When substitutional tungsten on the zirconium site in Zr-Ni-Al compound ZrNi<sub>2</sub>Al<sub>5</sub> [I4/mmm] (on 1 of 5 sublattice sites) is calculated with PET-OMAD-S (machine-learned potential), the substitutional energy is 2.00 eV.

We ran r2SCAN+D3(BJ) on TaSn<sub>3</sub>S<sub>2</sub>Se<sub>6</sub> [P2/m] and found that its length of lattice vector a is 6.122 Å, its b lattice parameter is 3.691 Å, its unit-cell parameter c is 13.28 Å, its calculated density is 5.950 g cm⁻³, its mean distance to the closest neighbouring atom is 2.599 Å and its angle between the a and c axes of the conventional cell is 90.04 deg.

We ran DFT-PBEsol on a (001) slab of BaTeSe<sub>2</sub> [C2/c] (14.4 Å slab) and found that its calculated band gap is 0.49 eV.

When substitutional carbon on the nitrogen site (next to 6 Ti) in scandium titanium tin nitride ScTiSnN [P-3m1] (on 1 of 8 sublattice sites) is calculated with DFT-PBEsol, the substitutional energy is 1.54 eV.

We ran r2SCAN+D3(BJ) on substitutional bromine on the selenium site (next to 1 Ag and 3 Pt) in platinum silver selenide Pt<sub>2</sub>AgSe<sub>4</sub> [P2/m] (on 1 of 16 sublattice sites) and found that its substitutional energy is 0.77 eV.

We ran PET-OMAD-S (machine-learned potential) on the niobium tungsten boride NbWB [Cmcm] (remark: without LO-TO splitting) and found that its top zone-centre optical mode is 588 cm⁻¹.

We ran DFT-r2SCAN on Rb2KMnF6 [I4/m] and found that its largest single-site spin moment (m<sub>max</sub>) is 3.433 Bohr magnetons.

We ran vdW-DF2 on a neutral vacancy on the phosphorus sublattice (site 2 of 5) in AlB<sub>5</sub>P<sub>5</sub>As [Pm] (24 atoms per supercell, pure elements as reference) (remark: doubtful: it includes the strain energy of another functional's geometry) and found that its energy of formation is 5.44 eV.

When ruthenia [P4<sub>2</sub>/mnm] is calculated with HISS, the calculated band gap is 0.00 eV. Measurements on RuO2 (P42/mnm) find a band gap of 0 eV (a metal, no gap).

We ran HSE12s on the (11-20) surface of RbAuTe [P63/mmc] (4.7 Å film) and found that its EA is 1.99 eV.

When a (11-20) slab of potassium magnesium cobalt hydride K<sub>2</sub>MgCoH<sub>6</sub> [P-3m1] (8.6 Å slab) is calculated with DFT-r2SCAN, the surface energy γ is 0.29 J/m^2.

We ran rev-vdW-DF2 on a (11-20) slab of lanthanum yttrium sulfide LaYS<sub>2</sub> [R-3m] (7.9 Å slab) and found that its work function Φ is 2.88 eV.

We ran DFT-r2SCAN on As substituting for Si in ZrSiS [P4/nmm] (1 in 8) and found that its substitutional energy is 0.12 eV.

When substitutional nitrogen on the oxygen site in ScGeO [P4/nmm] (on 1 of 8 sublattice sites) is calculated with DFT-HSE06 (remark: doubtful), the substitutional energy is 3.81 eV.

When a (11-20) slab of InAl<sub>3</sub>As<sub>2</sub>Sb<sub>2</sub> [R3m] (10.6 Å slab) is calculated with DFT-HSE06, the IP is 5.34 eV.

When substitutional silicon on the germanium site in yttrium germanide Y<sub>5</sub>Ge<sub>3</sub> [P6<sub>3</sub>/mcm] (on 1 of 12 sublattice sites) is calculated with DFT-HSE06, the density of states within about 0.4 eV of the Fermi energy is 0.419 states/eV per atom.